Simulation summary

Calculations on orthorhombic C$_{13}$H$_{9}$NSe in P2$_{1}$2$_{1}$2$_{1}$, No. 19 (external pressure of 4 GPa) with r2SCAN+D3(BJ) yield a lattice constant a of 5.452 Å, a lattice constant b of 8.362 Å, a lattice constant c of 18.41 Å, a density of 2.044 g/cm³, a mean distance to the nearest neighbour of 1.171 Å and a shortest distance from C to its first shell of neighbours of 1.076 Å. As measured, C13H9NSe (P212121) has a = 5.888, b = 8.761, c = 20.308 Å (163 K, diffraction, on the paper's own axes).
Calculations on cubic TaRu$_{3}$ in Pm-3m, No. 221 with DFT-HSE06 yield an elastic constant C44 of 194.6 GPa, a Poisson's ratio (Hill average) of 0.310, a longitudinal speed of sound in a polycrystal of 5.944 km/s, a transverse speed of sound in a polycrystal of 3.118 km/s and an elastic Debye temperature of 427.8 K.
With DFT-r2SCAN, we obtain for tetragonal Pd$_{2}$AuTl in P4/mmm, No. 123 a volume of 17.5 Å³/atom.
Calculations on tetragonal HfScIr$_{2}$ in P4/mmm, No. 123 with DFT-HSE06 (remark: doubtful: it includes the strain energy of another functional's geometry) yield an energy relative to the Fm-3m order of 5.520 meV/atom.
Calculations on monoclinic PdS$_{2}$O$_{5}$ in C2/c, No. 15 ((010)-plane biaxial strain: -1.2%) with r2SCAN+rVV10 yield a volume of 13.9 Å³/atom.
With DFT-PBEsol, we obtain for Na2SrBe2F8 in R-3m (+3.6% shear strain between [11-20] and [1-100]) a shear stress of 0.675 GPa.
Calculations on Ti3WCN2 in Imm2, orthorhombic with PBEsol+DMFT yield a largest lasting moment of a d shell in the paramagnet of 0.072 μB, a largest instantaneous moment of a d shell of 1.536 μB and a mass enhancement of the quasiparticles of 1.098.
Calculations on monoclinic Ag$_{2}$GeO$_{3}$ (silver metagermanate) in Cc, No. 9 with r2SCAN0 yield a calculated smallest direct gap of 2.932 eV.
With DFT-r2SCAN, we obtain for tetragonal ZnHfN$_{2}$ in I4$_{1}$/amd, No. 141 a hole mass (harmonic mean over directions) of 0.572 m_e and a median energy of the optical transitions of 5.826 eV.
With DFT-r2SCAN, we obtain for orthorhombic InGaNAs in Pmm2, No. 25 a lattice constant a of 3.704 Å, a lattice constant b of 3.787 Å, a lattice constant c of 16.12 Å, a density of 6.027 g/cm³ and a mean distance to the nearest neighbour of 2.215 Å.
Calculations on trigonal TiW$_{3}$S$_{7}$Te in P3m1, No. 156 with HSE06+D3(BJ) yield an energy of formation of -0.97 eV/atom.
Calculations on Sr3Ca3As4Sb2 in P-62m with DFT (LDA) (remark: doubtful: it includes the strain energy of another functional's geometry) yield an energy of formation of -1.12 eV/atom.
Calculations on Co2PtAl4 in Imm2 with MACE-MPA-0 (machine-learned potential) yield a bulk modulus of 125 GPa.
Calculations on monoclinic Ca$_{2}$Sc$_{3}$Se$_{6}$ in C2/m, No. 12 (lattice parameters set to Ca$_{2}$Sc$_{3}$S$_{6}$ values) with DFT-PBEsol yield an elastic Debye temperature of 377.0 K.
With DFT-r2SCAN, we obtain for hexagonal Mo$_{2}$In$_{2}$C in P6$_{3}$/mmc, No. 194 ((0001)-plane biaxial strain: -1%) a density of states within about 0.2 eV of the Fermi level of 0.422 states/eV per atom, an energy relative to the unstrained cell of 3.049 meV/atom and a mean in-plane stress, positive in tension of -2.856 GPa.
Calculations on PbIBr2 in C2/m with rev-vdW-DF2 yield a volume of 43.5 Å³/atom.